DFT results

According to rev-vdW-DF2, rock salt TiN has an elastic stiffness coefficient c$_{33}$ of 622 GPa, an elastic stiffness coefficient c$_{44}$ of 167 GPa and an elastic stiffness coefficient c$_{66}$ of 167 GPa. Experiment gives TiN (Fm-3m) a C44 of 163 GPa (cubic).
According to RPBE, Ni2Si in Pnma has a cell parameter a of 5.071 Å, a cell length b of 3.757 Å and a unit cell dimension c of 7.121 Å. In experiments on Ni2Si (Pnma), a = 7.061, b = 4.992, c = 3.741 Å (orthorhombic Co2Si-type, 300 K, Pbnm setting, powder x-ray diffraction, on the paper's own axes).
At the r²SCAN level, Heusler Co$_{2}$TiSn shows a total magnetic moment per atom of 0.5 μB per atom. Experiment gives Co2TiSn (Fm-3m) a net moment of 0.492 μB/atom (at 5 K, by SQUID magnetometry, on a polycrystal).
At the B3LYP level, scheelite-type CaMoO$_{4}$ in No. 88 shows a volume of 13 A^3/atom. Measurements on it find a volume of 12.98 Å³/atom (diffraction).